Computed values

At the mBJ level, CaSe2 [Pna2_1] shows a mean electron effective mass of 0.66 m_e. According to PBEsol, Pt4Zr4CN [C2/m] has a volume of 17.4 Å³/atom. According to rVV10, WNb2VSe8 [Pmm2] has a lowest optical phonon at the zone centre (negative if imaginary) of 19.71 cm⁻¹. At the r²SCANh level, Al2Ga4PSb5 [R3] (ε_biax = -3% in the (10-10) plane) shows a calculated band gap of 0.63 eV. According to GAM, RbTlSc2Se4 [P-6m2] has a static dielectric constant of 26.9. At the PBEsol level, Ag6Au2Mn [P-1] (-2% [100] uniaxial strain) (remark: doubtful) shows an energy relative to the unstrained cell of 1.297 meV/atom. According to LDA, C15Bi2O15W3 [P-1] has a volume of 15.0 Å³/atom. Measurements on it find a volume of 17.61 Å³/atom (diffraction). According to PET-OMat-S (machine-learned potential), IrNbSi [F-43m] (remark: without LO-TO splitting) has a highest zone-center phonon frequency of 285 cm-1. According to PBEsol, Bi2ZnO6 [Pnnm] has a volume of 13.5 Å³/atom. At the HSE06 level, PtCo4Ni3 [Pmm2] (-1% biaxial strain in the (010) plane) (remark: doubtful: the cells may be in different spin or electronic states, so their differences needn't come from the stated change) shows a density of states within about 0.2 eV of the Fermi level of 0.338 states/eV per atom, a spin polarisation near the Fermi level of -33.48 % and a largest spin moment on one atom of 2.238 μB. According to r2SCAN, GaMnZr2Hf3Sb2 [Amm2] ((001)-layered antiferromagnetic order) has a volume of 21.4 Å³/atom. According to LDA, AgRbC2N2 [R-3m] (remark: doubtful: it relaxed to a cell whose proportions differ from the given one's by over 8%) has a mean electron effective mass of 0.71 m_e. At the r²SCAN+D3(BJ) level, BiSF [P3m1] shows an onset of strong absorption (10 per μm) of 2.854 eV, a reflectance at 589 nm of 26.68 %, a refractive index at 589 nm of 3.128, a refractive index at 193 nm of 1.454 and an extinction coefficient at 193 nm of 2.476. According to r²SCAN+D3(BJ), TiS2 (titanium disulphide) [P4_2/nmc] has a volume of 24.1 Å³/atom. In the lab, TiS2 (C2/m) shows a volume of 39.12 Å³/atom (diffraction). At the PBEsol+SOC level, Ni2NpGe2 [I4/mmm] (remark: not the ground state) shows a density of states within about 0.2 eV of the Fermi level of 1.708 states/eV per atom, a largest spin moment on one atom of 3.071 μB and a largest orbital moment on one atom, in size of 3.370 μB. At the LDA level, an ultrathin sheet of BiOCl (bismuth(III) oxychloride) (remark: doubtful: it includes the strain energy of another functional's geometry) shows a formation energy of -1.48 eV/atom. According to HSE06, Na2SnBrI3 [I4mm] has a formation energy of -1.01 eV/atom. At the HSE06 level, SnPb3Te4 [C2/m] shows a calculated smallest direct gap of 0.905 eV. At the PBEsol level, Nb4Mn [I4/m] shows a bulk modulus of 200 GPa. At the MACE-MPA-0 (machine-learned potential) level, PdPtCo6 [P4/mmm] (+3.6% [110] uniaxial strain, lateral dimensions fixed) shows a uniaxial stress, positive in tension of 10.90 GPa. According to vdW-DF-cx, Sr2CaLaNi8 [R3m] has a density of states within about 0.4 eV of the Fermi level of 0.794 states/eV per atom. At the AK13 level, In5As3S3 [Pmm2] shows a calculated band gap of 1.33 eV. At the PBEsol level, Co6BPb2 [P-62m] shows a net magnetic moment of 0.75 μB/atom. According to PBEsol, Cd2MgTe3 [P3m1] has a calculated band gap of 1.04 eV.